First-principles data

- Rb4CuHg3F12 (I4/mmm): r²SCAN+U ΔHf -2.22 eV per atom
- CaEu2V2O8 (R-3m): r²SCAN ΔHf -3.08 eV per atom
- Cs2Er2US6 (C2/m): r²SCAN+rVV10 ΔHf -2.08 eV per atom
- BiInS2 (R-3m): r²SCAN+rVV10 ΔHf -0.42 eV per atom
- Pd3AgBi (P2_1/m): r²SCAN ΔHf -0.18 eV per atom
- C8H24Br2N4 (P2_1/c): r²SCAN+rVV10 ΔHf -0.27 eV per atom
- Ra2FeSbO6 (Fm-3m): r²SCAN+U ΔHf -2.31 eV per atom
- RbKPb2F6 (Amm2): r²SCAN ΔHf -2.67 eV per atom
- Mg(SCN)2·4H2O (P2_1/c): r²SCAN+rVV10 ΔHf -0.83 eV per atom
- Mg2InPaO6 (R3): r²SCAN ΔHf -2.95 eV per atom
- Sc6IrCu5 (Cmmm): r²SCAN ΔHf -0.43 eV per atom
- NaPb2MoF8 (P2/m): r²SCAN+U ΔHf -2.69 eV per atom
- Ca4RhGa (C2/c): r²SCAN ΔHf -0.38 eV per atom
- Cu3TaS4 (Pmn2_1): r²SCAN ΔHf -0.66 eV per atom
- WI2Cl2 (Cmmm): r²SCAN+U+rVV10 ΔHf -0.55 eV per atom
- Cs4Sn2Te7 (C2/c): r²SCAN+rVV10 ΔHf -0.82 eV per atom
- HfPd8In2 (C2/m): r²SCAN ΔHf -0.59 eV per atom
- ZrTiO4 (P21212): r²SCAN ΔHf -3.48 eV per atom; vs observed: ZrTiO4 (alloy, Pbcn): formation enthalpy -2024 kJ/mol, or -3.497 eV/atom (298 K, oxide-melt solution calorimetry)
- ZrGa3Al2 (Cmmm): r²SCAN ΔHf -0.24 eV per atom
- Y3SnSe2 (C2/c): r²SCAN+rVV10 ΔHf -1.71 eV per atom
- Ra2CaPuO6 (C2/m): r²SCAN ΔHf -3.06 eV per atom
- Rb3CaSn2Cl9 (P-3m1): r²SCAN+rVV10 ΔHf -1.94 eV per atom
- Ca2PdSi3 (Fmmm): r²SCAN ΔHf -0.72 eV per atom
- Rb3LaAc2Se6 (C2/m): r²SCAN+rVV10 ΔHf -2.09 eV per atom